DFT results

pseudocubic Si3P4 (P-43m); G₀W₀@r2SCAN; one-shot GW band gap: 1.15 eV
YHf3N4 (Cmmm); the RPA on the bulk modulus (on r2SCAN's orbitals); RPA bulk modulus: 256 GPa
Ca2In (Pnma), (101) surface; r2SCAN meta-GGA; work function φ: 3.16 eV
Ca2NdFeO6 (Pc); HSE06 hybrid DFT (remark: 4f levels left out); calculated Eg^dir: 2.78 eV
calcium hydride bromide (CaHBr) (P4/nmm); r2SCAN+rVV10; mean atomic volume: 19.3 A^3/atom [measured: volume = 19.62 Å³/atom (diffraction)]
CuMnO2 (C2/m); r2SCAN meta-GGA; volumetric mass density: 5.46 g/cm³; ΔE vs. competing phases: -3 meV/atom; cohesive energy: 4.72 eV atom⁻¹ [measured: density = 5.3 g/cm³ (crednerite)]
Cs2MgH4 (I4/mmm); diffusion Monte Carlo on cohesion (with LDA's fixed nodes); diffusion Monte Carlo cohesive energy: 2.13 eV atom⁻¹
RbNaPbO3 (Cmcm), (201) surface plane; r2SCAN meta-GGA; E_surf: 0.55 J m⁻²
Zr5Al3N (P63/mcm), (11-22) surface plane; DFT-LDA; E_surf: 1.97 J m⁻²
PtAg8 (I4/mmm); derived from r2SCAN and from the RPA on the volume (on r2SCAN's orbitals); relative contraction on going to the RPA: 1.9 %
magnesium thioaluminate (MgAl2S4) (I-4); AFQMC on cohesion (against r2SCAN+rVV10); change in cohesive energy on going from DFT to auxiliary-field QMC: -0.06 eV atom⁻¹
orthorhombic platinum silicide (Pnma), compare: elements; RPBE; GGA-RPBE energy gap: 0.00 eV [measured: band gap = 0 eV (B31, a metal, no gap)]
hauerite (manganese disulfide); r2SCAN meta-GGA; bulk modulus B: 66 GPa [measured: bulk modulus = 76 GPa (hauerite, static compression)]
ringwoodite (magnesium orthosilicate); HSE06 hybrid DFT; calculated Eg^dir: 7.00 eV [measured: Mg2SiO4 (forsterite, Pnma): band gap = 8.7 eV (300 K, normal-incidence specular reflectance)]
Ca2SF2 (P-3m1); AFQMC on cohesion (with the RPA's size correction); E_coh (AFQMC): 5.144 eV atom⁻¹; correlation share of E_coh: 24 %
AgPt2Se3 (P-3m1); the RPA on the volume (on r2SCAN's orbitals); RPA equilibrium volume: 20.56 A^3/atom